Formula, Space group, System, lab value, Functional, Result
TaNbMoAl, P4mm, -, -, PBEsol, "wavenumber of the lowest-lying optical phonon at the Brillouin zone centre (negative if imaginary) 127.7 cm-1; basal-plane ρe-ph at room temperature 25.11 μΩ cm; ρc (phonon-limited, 300 K) 44.71 μΩ cm; electron-phonon mass enhancement parameter λ 0.422; 300 K electron mean free path 4.794 nm"
MgTa3, P4/mmm, on the lattice of Ta3In, -, HISS, wavenumber of the lowest-lying optical phonon at the Brillouin zone centre (negative if imaginary) 106.7 cm-1
ordered Mg0.6Zn0.4O, I4/mmm, +1.8% shear strain between [001] and [100], -, PBEsol, wavenumber of the lowest-lying optical phonon at the Brillouin zone centre (negative if imaginary) 115.9 cm-1; mean κ_lat (T = 300 K) 12.66 W m⁻¹ K⁻¹; lattice contribution to the thermal conductivity normal to the c axis at room temperature 13.90 W m⁻¹ K⁻¹; Tr(κL)/3 at room temperature with zero isotopic mass variance 12.93 W m⁻¹ K⁻¹
ScNi4Au, F-43m, +3.6% uniaxial strain along [111], -, r2SCAN, wavenumber of the lowest-lying optical phonon at the Brillouin zone centre (negative if imaginary) 103.4 cm-1
GaO, Imm2, "+1% uniaxial strain along [010], other dimensions held", -, r2SCAN, wavenumber of the lowest-lying optical phonon at the Brillouin zone centre (negative if imaginary) 135.6 cm-1; average high-frequency dielectric constant 4.123; isotropically averaged refractive index n(λ → ∞) 2.030
Mg6O8Si, Fm-3m, -, -, r2SCAN, wavenumber of the lowest-lying optical phonon at the Brillouin zone centre (negative if imaginary) 221.0 cm-1; mean κ_lat (T = 300 K) 17.21 W m⁻¹ K⁻¹; Tr(κL)/3 at room temperature with zero isotopic mass variance 17.80 W m⁻¹ K⁻¹
In3NP2, P6_3mc, -, -, PBEsol, wavenumber of the lowest-lying optical phonon at the Brillouin zone centre (negative if imaginary) 31.39 cm-1
Hf2PtSSe3Te2, Cm, +2% biaxial strain in the (001) plane, -, SevenNet-l3i5+D3(BJ) (machine-learned potential), wavenumber of the lowest-lying optical phonon at the Brillouin zone centre (negative if imaginary) 37.86 cm-1
GeO2, I4/m, -, "GeO2 (P42/mnm): thermal conductivity 52.9 W/(m K) (film, 1100 nm, along c, 300 K, time-domain thermoreflectance)", PBEsol, "wavenumber of the lowest-lying optical phonon at the Brillouin zone centre (negative if imaginary) 136.5 cm-1; mean κ_lat (T = 300 K) 24.40 W m⁻¹ K⁻¹; lattice contribution to the thermal conductivity normal to the c axis at room temperature 16.77 W m⁻¹ K⁻¹; κL,c(300 K) 39.66 W m⁻¹ K⁻¹; Tr(κL)/3 at room temperature with zero isotopic mass variance 25.13 W m⁻¹ K⁻¹"
AlPtZn2, Pmmn, -, -, PET-OMAD-S (machine-learned potential), wavenumber of the lowest-lying optical phonon at the Brillouin zone centre (negative if imaginary) 77.09 cm-1
Fe4TaTi, F-43m, -, -, SevenNet-0 (machine-learned potential), wavenumber of the lowest-lying optical phonon at the Brillouin zone centre (negative if imaginary) 93.08 cm-1
PtV, P4/mmm, -, -, HSE12s, wavenumber of the lowest-lying optical phonon at the Brillouin zone centre (negative if imaginary) 176.7 cm-1
Cu2GaZr, P4/mmm, -, -, PBEsol, wavenumber of the lowest-lying optical phonon at the Brillouin zone centre (negative if imaginary) 82.85 cm-1
H2SeCl, P1, at 4 GPa, -, HSE06+D3(BJ), wavenumber of the lowest-lying optical phonon at the Brillouin zone centre (negative if imaginary) 40.05 cm-1
CaO3Pd, C2/m, -, -, vdW-DF, wavenumber of the lowest-lying optical phonon at the Brillouin zone centre (negative if imaginary) -119.8 cm-1
Cu3Sn, P6_3/mmc, -2% biaxial strain in the (0001) plane, -, PBEsol, wavenumber of the lowest-lying optical phonon at the Brillouin zone centre (negative if imaginary) 92.68 cm-1